We ran MACE-MPA-0 (machine-learned potential) on Ga_Zn (4-fold site) in Sr₂Zn₃InAl₄ (C222) (site fraction 1/9) and found that its energy of substitution is -0.20 eV.

When a (100)-oriented NdCo₂B₂ surface (I4/mmm) (slab thickness = 3.5 Å) is calculated with rMS-RPBEl (remark: doubtful), the vacuum work function is 2.59 eV.

We ran DFT-r2SCAN on Sc₇CoBr₁₂ (R3̄) and found that its lattice parameter a is 13.91 Å and its lattice parameter c is 9.668 Å.

When P_Se (next to 1 Rh and 2 Sb) in a sheet of RhSbSe₄ (site fraction 1/24) is calculated with HISS (remark: doubtful), the electron affinity (EA) is 5.45 eV.

We ran DFT-r2SCAN on CaZn2Ga3 (P6/mmm) and found that its lattice parameter a is 5.582 Å and its lattice parameter c is 4.138 Å.

When a (100)-oriented SrPdAl₃ surface (I4mm) (slab thickness = 13.0 Å) is calculated with mBEEF, the vacuum work function is 3.91 eV.

When a (101)-oriented ScAgTe₂ surface (P4̄2₁m) (slab thickness = 15.1 Å) is calculated with DFT-HSE06, the computed lowest direct bandgap is 1.363 eV.

We ran DFT-r2SCAN on C49-TiSi₂ and found that its cell volume per atom is 14.2 A^3/atom. In the lab, TiSi2 (Fddd) shows a volume of 14.14 Å³/atom (diffraction).

When NbSn₂Se₆ (C2/m) is calculated with DFT (LDA), the density of states N(E) averaged over approximately EF ± 0.4 eV is 0.350 states/eV per atom.

When La₄Pd₂Ag₅ (P2/m) is calculated with DFT-PBEsol, the cell volume per atom is 23.9 A^3/atom.

We ran DFT-r2SCAN on a (010)-oriented Na₂Cu₂CrTe₄ surface (C2/m) (slab thickness = 5.9 Å) and found that its vacuum work function is 4.33 eV.

We ran HSEsol on a 2D form of NbPtS₂Se₂ (Pm) (1L) and found that its computed band gap Eg is 0.00 eV.

When CsFe2P2 (I4/mmm) is calculated with DFT-PBEsol, the computed band gap Eg is 0.00 eV.

We ran r2SCAN+rVV10 on Al_Si in CaFe₂Si₂ (I4/mmm) (site fraction 1/10) and found that its density of states N(E) averaged over approximately EF ± 0.4 eV is 0.479 states/eV per atom, its spin polarisation of the electronic states near the Fermi level is 11.34 %, its net μ_spin per cell is 19.11 μB and its largest single-site spin moment (m_max) is 2.188 μB.

We ran DFT-HSE06 on a (112̄0)-oriented MgPb₂SSe₂ surface (P3m1) (slab thickness = 6.1 Å) and found that its electron affinity (EA) is 3.61 eV.

When a (010)-oriented K₂CuNbSe₄ surface (Fddd) (slab thickness = 16.7 Å) is calculated with DFT-HSE06, the computed band gap Eg is 1.96 eV.

We ran DFT-r2SCAN on the (110) surface of ScHfCo2 (P4/mmm) (8.8 Å film) and found that its avg. NN distance rNN is 2.623 Å, its extent of the slab's atomic coordinates along the surface normal is 6.765 Å and its smallest interatomic separation is 2.565 Å.

When Pd2AuAg2In2 (C2/m) is calculated with DFT-PBEsol, the cell volume per atom is 17.3 A^3/atom.

When Al₅N₂PAs₂ (Imm2) is calculated with optB88-vdW, the density of states N(E) averaged over approximately EF ± 0.4 eV is 0.036 states/eV per atom.

When Mo-site vanadium (6-fold site) in T1-Mo₅Si₃ (5% V doping) is calculated with DFT-r2SCAN, the lattice parameter a is 9.639 Å, the lattice parameter c is 4.865 Å, the average distance from the dopant site to its 6 nearest neighbors is 2.493 Å and the ΔV/V (per-atom volumes) is -0.644 %.

When a (100)-oriented HfNiSi₃ surface (Cmmm) (slab thickness = 5.8 Å) is calculated with DFT-HSE06 (remark: doubtful: it includes the strain energy of another functional's geometry), the surface energy σ is 1.63 J/m^2.

We ran DFT-r2SCAN on a (111) surface slab of CeO₂ (thickness ≈ 9 Å) and found that its electron affinity (EA) is 4.44 eV.

When Sr₅Bi₃O (Fmmm) is calculated with HISS (remark: doubtful: the average over energy may be far from the value at the Fermi level itself, and can even change the other way), the density of states N(E) averaged over approximately EF ± 0.4 eV is 0.244 states/eV per atom.

We ran N12 on a (100)-oriented AgCuAl₂Te₄ surface (I4̄2m) (slab thickness = 9.1 Å) (remark: doubtful: it includes the strain energy of another functional's geometry) and found that its surface energy σ is 0.67 J/m^2.

When CdZnHg₂STe₃ (Amm2) is calculated with Stillinger-Weber (force field), the cell volume per atom is 30.0 A^3/atom.

We ran PET-OMat-S (machine-learned potential) on Ag₄Si (P4̄2₁c) and found that its E_f is 0.08 eV/atom.

When Vac_W⁰ (site 2 of 2) in W₂MoVSe₈ (Pmm2) (vs. pure elements, 24 atoms/cell) is calculated with r2SCAN+rVV10, the formation energy is 5.00 eV.

When Mg_Ag⁰ in Ba₄MgAg₂ (P6₃/mmc) (vs. pure elements, 42 atoms/cell) is calculated with DFT-HSE06 (remark: doubtful: it includes the strain energy of another functional's geometry), the formation energy is 0.59 eV.

We ran DFT-PBEsol on a (100)-oriented IrCo₇Ni₂ surface (C2/m) (slab thickness = 18.7 Å) and found that its surface energy σ is 2.91 J/m^2.

When a (010)-oriented In₄AlP₂As₃ surface (Cm) (slab thickness = 4.2 Å) is calculated with DFT-HSE06, the computed lowest direct bandgap is 2.402 eV.

We ran SevenNet-0+D3(BJ) (machine-learned potential) on RbZnI3 (C2/m) (remark: without LO-TO splitting) and found that its highest optical phonon frequency at Γ is 187 cm-1.

We ran r2SCAN+SOC on Sn_W in WRh₃ (P6₃/mmc) (site fraction 1/6) and found that its energy of substitution is 0.00 eV.